Computed values

[DFT-HSE06] monoclinic FeTa2S6 (C2/m, no. 12), neutral vacant sulfur site (site 2 of 3), supercell of 27 atoms: density of states within about 0.4 eV of the Fermi level = 0.126 states/eV per atom, spin polarisation near the Fermi level = 43.63 %, net spin moment of the cell = 8 μB, largest spin moment on one atom = 3.235 μB
[DFT (LDA)] tetragonal Ru4IrNiAl6 (P4mm, no. 99), neutral vacant ruthenium site (site 3 of 4), supercell of 48 atoms: density of states within about 0.4 eV of the Fermi level = 0.520 states/eV per atom
[DFT (LDA)] C16 Al2Cu, substitutional sodium on the aluminum site, 25% Na-doped: density of states within about 0.4 eV of the Fermi level = 0.334 states/eV per atom
[DFT-HSE06] trigonal TiTa4NbC6 (P3m1, no. 156), neutral vacant tantalum site (site 3 of 4), supercell of 48 atoms: density of states within about 0.4 eV of the Fermi level = 0.247 states/eV per atom
[HSEsol] rhombohedral WMo5N6 (R32, no. 155): density of states within about 0.4 eV of the Fermi level = 0.431 states/eV per atom
[DFT-PBEsol] cubic Zn2SeO3 (Pn-3m, no. 224): density of states within about 0.4 eV of the Fermi level = 0.819 states/eV per atom
[WC] Nb7Au (P4/mmm): density of states within about 0.4 eV of the Fermi level = 0.908 states/eV per atom
[DFT-r2SCAN] orthorhombic Ru6GeSi5 (Pmmm, no. 47), neutral vacant silicon site (site 1 of 3), supercell of 24 atoms: density of states within about 0.4 eV of the Fermi level = 0.323 states/eV per atom
[TM] Ca5Y3S8 (R-3m): density of states within about 0.4 eV of the Fermi level = 0.272 states/eV per atom
[DFT-PBEsol] trigonal Ti5Mo3Al4N4 (P3m1, no. 156): density of states within about 0.4 eV of the Fermi level = 0.538 states/eV per atom, shear modulus (Hill average) = 119.9 GPa, Young's modulus (Hill average) = 293.9 GPa, elastic constant C11 = 314.4 GPa, elastic constant C12 = 75.51 GPa, elastic constant C13 = 127.5 GPa
[DFT-r2SCAN] rhombohedral Ca4Y3ScTe8 (R-3m, no. 166), neutral scandium interstitial, supercell of 32 atoms: density of states within about 0.4 eV of the Fermi level = 0.492 states/eV per atom
[r²SCAN+rVV10] hexagonal SrPdAu4 (P-6m2, no. 187) (remark: doubtful): density of states within about 0.4 eV of the Fermi level = 0.247 states/eV per atom
[revTPSS] hexagonal ZrTaAlC (P63mc, no. 186), substitutional oxygen on the carbon site, 25% O-doped: density of states within about 0.4 eV of the Fermi level = 0.322 states/eV per atom
[DFT-HSE06] monoclinic Ga4Al4N5As3 (Cm, no. 8): density of states within about 0.4 eV of the Fermi level = 0.038 states/eV per atom
[r²SCAN+SOC] tetragonal Au4Ag (I4/mmm, no. 139), neutral silver antisite on the gold site (next to 4 Ag and 8 Au), supercell of 25 atoms: density of states within about 0.4 eV of the Fermi level = 0.254 states/eV per atom
[DFT-r2SCAN] monoclinic RuIr3 (C2/m, no. 12), substitutional indium on the iridium site (site 3 of 3), 1 out of 24: density of states within about 0.4 eV of the Fermi level = 0.863 states/eV per atom
[DFT-PBEsol] monoclinic La4As3Se (P2/c, no. 13), neutral vacant arsenic site (site 2 of 3), supercell of 32 atoms: density of states within about 0.4 eV of the Fermi level = 0.407 states/eV per atom
[LAK] cubic Pd3In (Pm-3m, no. 221), substitutional platinum on the indium site, 12.5% Pt-doped: density of states within about 0.4 eV of the Fermi level = 0.724 states/eV per atom
[DFT-HSE06] Sc4RhPd2Ga (R-3m), Ag substituting for Pd, 1 in 8: density of states within about 0.4 eV of the Fermi level = 0.428 states/eV per atom
[DFT-PBEsol] rhombohedral Ta2V3Co (R-3m, no. 166), neutral cobalt antisite on the vanadium site, supercell of 24 atoms: density of states within about 0.4 eV of the Fermi level = 1.141 states/eV per atom
[SCAN+rVV10] cubic CaYAgIn (F-43m, no. 216), neutral vacant silver site, supercell of 32 atoms: density of states within about 0.4 eV of the Fermi level = 0.534 states/eV per atom
[DFT-r2SCAN] trigonal LaIr2O6 (P-31m, no. 162), neutral vacant iridium site, supercell of 27 atoms: density of states within about 0.4 eV of the Fermi level = 0.474 states/eV per atom, spin polarisation near the Fermi level = 16.04 %, net spin moment of the cell = 5.944 μB, largest spin moment on one atom = 1.010 μB
[DFT-r2SCAN] hexagonal Ti2InN (P63/mmc, no. 194), substitutional palladium on the indium site, 1 out of 8: density of states within about 0.4 eV of the Fermi level = 0.493 states/eV per atom
[DFT-PBEsol] TaWS3Te, substitutional bromine on the tellurium site in a sheet, 1 out of 6: density of states within about 0.4 eV of the Fermi level = 0.448 states/eV per atom
[DFT-r2SCAN] tetragonal Ti3Rh2Au (P4/mmm, no. 123), substitutional zirconium on the titanium site (next to 8 Rh and 4 Ti), 1 out of 12: density of states within about 0.4 eV of the Fermi level = 0.906 states/eV per atom, spin polarisation near the Fermi level = 7.01 %, net spin moment of the cell = 5.85 μB, largest spin moment on one atom = 0.749 μB
[r²SCAN+rVV10] AlB2-type YB2 (P6/mmm, no. 191), substitutional lutetium on the yttrium site, 1 out of 8: density of states within about 0.4 eV of the Fermi level = 0.282 states/eV per atom
[DFT-r2SCAN] rhombohedral Sc3Zr5N8 (R-3m, no. 166): density of states within about 0.4 eV of the Fermi level = 0.266 states/eV per atom
[DFT-PBEsol] orthorhombic Sr2Cu3O5 (Cmmm, no. 65): density of states within about 0.4 eV of the Fermi level = 0.271 states/eV per atom
[r²SCAN+SOC] MoRu2Si (P4/mmm): density of states within about 0.4 eV of the Fermi level = 0.561 states/eV per atom
[DFT-HSE06] rhombohedral MgTi2O4 (R3m, no. 160), substitutional nitrogen on the oxygen site (site 4 of 4), 1 out of 16 (remark: doubtful: the cells may differ in a second way, such as a distortion that only some of them made, so their differences needn't come from the stated change): density of states within about 0.4 eV of the Fermi level = 0.171 states/eV per atom
[PBEsol+SOC] hexagonal FeGe (P6/mmm, no. 191): density of states within about 0.4 eV of the Fermi level = 0.874 states/eV per atom, largest spin moment on one atom = 1.337 μB, largest orbital moment on one atom, in size = 0.044 μB [lab value: ordered moment = 1.6 μB (single crystal, for Fe, 4.2 K, single-crystal neutron diffraction)]
[DFT-PBEsol] monoclinic LaZrTe3 (C2/m, no. 12): density of states within about 0.4 eV of the Fermi level = 0.508 states/eV per atom